DFT results

PET-OMat-S+D3(BJ) (machine-learned potential) predicts that rhombohedral Zn2TiSnO6 in R3 (+0.5% uniaxial deformation along [0001]) has an average volume per atom of 11.0 Å³/atom.
GGA-PBE gives monoclinic SnWO5 in Pm (under 12 GPa pressure) an average volume per atom of 12.6 Å³/atom.
GGA-PBEsol gives tetragonal TeSe3 in P4/mmm (+1.6% uniaxial deformation along [001]) an average volume per atom of 24.3 Å³/atom.
GGA-PBEsol predicts that half-Heusler CoMnSb has an average volume per atom of 15.7 Å³/atom.
rVV10 gives trigonal Sn3BrI5 in P3m1 an average volume per atom of 40.4 Å³/atom.
PET-OMAD-S (machine-learned potential) predicts that tetragonal TiNbC2 in P4/mmm has an average volume per atom of 10.5 Å³/atom.
In the lab, GeS2 (I-42d) shows a volume of 22.88 Å³/atom (diffraction). PBE+D3(BJ) predicts that cubic GeS2 in Pa-3 has an average volume per atom of 17.7 Å³/atom.
r²SCAN gives orthorhombic PdB in Pnma an average volume per atom of 10.7 Å³/atom.
GGA-PBE gives KLaHf2O6 in Fm-3m (at 3 GPa) an average volume per atom of 13.8 Å³/atom.
r²SCAN gives orthorhombic ordered Hf0.5Zr0.5O2 in Cmmm an average volume per atom of 12.6 Å³/atom.
GGA-PBEsol predicts that orthorhombic NaMgHBr2 in Pmmm (under 2 GPa pressure) has an average volume per atom of 19.7 Å³/atom.
PET-OMAD-S (machine-learned potential) predicts that tetragonal Mg2GeSiN4 in I-4 has an average volume per atom of 11.2 Å³/atom.
GGA-PBE predicts that tetragonal GeScGaSe4 in I-4m2 has an average volume per atom of 23.2 Å³/atom.
r²SCAN gives tetragonal Ce3HfO8 in P4/mmm an average volume per atom of 12.7 Å³/atom.
MEAM (force field) predicts that δ-Pd2Al3 has an average volume per atom of 14.8 Å³/atom.
In the lab, AlCu (C2/m) shows a volume of 14.03 Å³/atom (diffraction). EAM (force field) gives hexagonal AlCu in P-6m2 an average volume per atom of 12.8 Å³/atom.
GFN1-xTB (tight binding) predicts that rhombohedral Si3C in R3m (under 15 GPa pressure) (remark: doubtful: it relaxed to a cell whose proportions differ from the given one's by over 8%) has an average volume per atom of 14.6 Å³/atom.
GGA-PBEsol predicts that tetragonal PbBi2Te4 in I-4m2 has an average volume per atom of 35.0 Å³/atom.
GGA-PBEsol gives trigonal ordered Ge0.25Si0.75 in P3m1 an average volume per atom of 20.7 Å³/atom.
Experimentally, unstrained VOCl (Pmmn) has a volume of 16.44 Å³/atom (diffraction). vdW-DF2 predicts that orthorhombic VOCl in Pmmn ((001) biaxial strain, ε = -0.8%) has an average volume per atom of 17.4 Å³/atom.
GGA-PBE gives monoclinic Na2In2S3 in C2/m ((010) biaxial strain, ε = +0.8%) an average volume per atom of 25.8 Å³/atom.
GGA-PBEsol predicts that orthorhombic VNbC2 in Imma has an average volume per atom of 10.0 Å³/atom.
EAM (force field) predicts that orthorhombic Ti3MoAl8 in Amm2 (-0.75% uniaxial deformation along [100]) has an average volume per atom of 17.0 Å³/atom.
MACE-MPA-0 (machine-learned potential) gives TiNbCo6 in P-6m2 an average volume per atom of 12.1 Å³/atom.
GGA-PBE gives orthorhombic TiVCo2 in Pmm2 an average volume per atom of 12.4 Å³/atom.
GGA-PBE predicts that trigonal RuNbN2 in P3m1 has an average volume per atom of 12.6 Å³/atom.
PET-OMAD-S (machine-learned potential) predicts that hexagonal Ti6InPb in P-6m2 ((11-20) biaxial strain, ε = -2%) has an average volume per atom of 17.6 Å³/atom.
PBE+D3(BJ) gives trigonal HfSSe in P3m1 an average volume per atom of 22.9 Å³/atom.
Experiment gives InP (F-43m) a volume of 25.41 Å³/atom (diffraction). r²SCAN predicts that zinc-blende InP in F-43m has an average volume per atom of 25.7 Å³/atom.
DFT-LDA predicts that trigonal B2NP in P3m1 has an average volume per atom of 8.5 Å³/atom.
r²SCAN+rVV10 predicts that triclinic Re2S4Cl5 in P1 has an average volume per atom of 25.8 Å³/atom.
r²SCAN predicts that Cu6ZnBi in Pmm2 has an average volume per atom of 13.9 Å³/atom.